Within DFT-PBEsol, Li₄CuAsF₃ [No. 191] is found to have an electronic DOS in a window of about ±0.2 eV centered on the Fermi energy of 0.446 states/eV per atom.

Ni3Fe4 [C2/m] was studied in DFT-PBEsol, where its electronic DOS in a window of about ±0.2 eV centered on the Fermi energy equals 1.076 states/eV per atom, its spin polarization around the Fermi energy equals -44.05 % and its maximum local spin moment equals 2.530 Bohr magnetons.

Within DFT-PBEsol, Ag₂CuSn [No. 31] (-1% biaxial strain in the (001) plane) is found to have an electronic DOS in a window of about ±0.2 eV centered on the Fermi energy of 0.263 states/eV per atom, a strain energy of 1.354 meV per atom and an average in-plane stress (tensile positive) of -1.251 GPa.

Within DFT-PBE, Sn₃Pb₃Si₂ [No. 25] is found to have an electronic DOS in a window of about ±0.2 eV centered on the Fermi energy of 0.182 states/eV per atom.

Ti₂SiGe [No. 47] (+3% shear strain between [010] and [001]) was studied in DFT (LDA), where its electronic DOS in a window of about ±0.2 eV centered on the Fermi energy equals 0.543 states/eV per atom, its strain energy equals -1.328 meV per atom and its tangential stress equals -0.743 GPa.

ScNbMo2Fe2 [Imm2] (+0.5% uniaxial strain along [010]) was studied in DFT-PBEsol, where its electronic DOS in a window of about ±0.2 eV centered on the Fermi energy equals 1.056 states/eV per atom, its strain energy equals 0.191 meV per atom and its uniaxial stress (+ tensile, − compressive) equals 1.224 GPa.

K2NiF4-type Sr₂MnO₄ was studied in DFT-PBEsol (remark: not the ground state; doubtful), where its electronic DOS in a window of about ±0.2 eV centered on the Fermi energy equals 0.088 states/eV per atom and its spin polarization around the Fermi energy equals 98.30 %.

RuRh [No. 12] (+1.6% biaxial strain in the (100) plane, other dimensions held) was studied in DFT-PBE, where its electronic DOS in a window of about ±0.2 eV centered on the Fermi energy equals 1.250 states/eV per atom, its Fermi velocity averaged over the Fermi surface equals 4.718 10⁵ m/s, its strain energy equals 14.48 meV per atom and its average in-plane stress (tensile positive) equals 10.29 GPa.

Within DFT-PBE, C40 tantalum disilicide [No. 181] (-2.25% biaxial strain in the (11-20) plane) is found to have an electronic DOS in a window of about ±0.2 eV centered on the Fermi energy of 0.308 states/eV per atom.

Within DFT-PBE, Hf3ZrC2N2 [C2/m] (-2.4% biaxial strain in the (001) plane) is found to have an electronic DOS in a window of about ±0.2 eV centered on the Fermi energy of 0.241 states/eV per atom and an average in-plane stress (tensile positive) of -14.70 GPa.

Within rev-vdW-DF2, NbNCl [Pmn21] is found to have an electronic DOS in a window of about ±0.2 eV centered on the Fermi energy of 0.408 states/eV per atom.

Within DFT-PBEsol, Mn₃SnC [No. 221] is found to have an electronic DOS in a window of about ±0.2 eV centered on the Fermi energy of 0.750 states/eV per atom, a spin polarization around the Fermi energy of -39.43 % and a maximum local spin moment of 1.047 Bohr magnetons. In the lab, Mn3SnC (Pm-3m) shows an ordered moment of 2.4 μB (cubic antiperovskite, powder, for Mn, neutron diffraction).

Pd₂PtNiGe₂ [No. 187] was studied in DFT-PBE, where its electronic DOS in a window of about ±0.2 eV centered on the Fermi energy equals 0.514 states/eV per atom.

Within DFT-PBE, HfNb₂WN₄ [No. 25] (+1.5% biaxial strain in the (001) plane) is found to have an electronic DOS in a window of about ±0.2 eV centered on the Fermi energy of 0.196 states/eV per atom.

PtHg2GaPb2 [R-3m] (+4.5% shear strain between [0001] and [11-20]) was studied in DFT (r2SCAN), where its electronic DOS in a window of about ±0.2 eV centered on the Fermi energy equals 0.362 states/eV per atom.

NbTi5C2N2 [C2] was studied in SCAN, where its electronic DOS in a window of about ±0.2 eV centered on the Fermi energy equals 0.584 states/eV per atom.

Within DFT (LDA), D022 TaAl3 [I4/mmm] is found to have an electronic DOS in a window of about ±0.2 eV centered on the Fermi energy of 0.154 states/eV per atom and a Fermi velocity averaged over the Fermi surface of 3.414 10⁵ m/s.

Within DFT (r2SCAN), CuIn₄ [No. 139] is found to have an electronic DOS in a window of about ±0.2 eV centered on the Fermi energy of 0.421 states/eV per atom.

Within RPBE, TaNbP2 [Imm2] is found to have an electronic DOS in a window of about ±0.2 eV centered on the Fermi energy of 0.188 states/eV per atom and a Fermi velocity averaged over the Fermi surface of 3.535 10⁵ m/s.

Within r2SCAN+rVV10, Pt3GeSi [Cmcm] (-3% biaxial strain in the (001) plane) (remark: doubtful) is found to have an electronic DOS in a window of about ±0.2 eV centered on the Fermi energy of 0.295 states/eV per atom.

Within DFT (LDA), Si₅C₄Ge [No. 8] (+2.25% shear strain between [100] and [010]) is found to have an electronic DOS in a window of about ±0.2 eV centered on the Fermi energy of 0.110 states/eV per atom, a strain energy of 1.584 meV per atom and a tangential stress of 1.940 GPa.

EuSn₃ [No. 221] was studied in DFT-PBEsol (remark: not the ground state; doubtful), where its electronic DOS in a window of about ±0.2 eV centered on the Fermi energy equals 0.555 states/eV per atom and its Fermi velocity averaged over the Fermi surface equals 3.574 10⁵ m/s.

Within r2SCAN+D3(BJ), AsTe [No. 225] is found to have an electronic DOS in a window of about ±0.2 eV centered on the Fermi energy of 0.482 states/eV per atom and a Fermi velocity averaged over the Fermi surface of 15.67 10⁵ m/s.

AuNi₄In₃ [No. 187] (at 5 GPa) was studied in DFT (r2SCAN), where its electronic DOS in a window of about ±0.2 eV centered on the Fermi energy equals 0.597 states/eV per atom, its spin polarization around the Fermi energy equals -40.56 % and its maximum local spin moment equals 0.856 Bohr magnetons.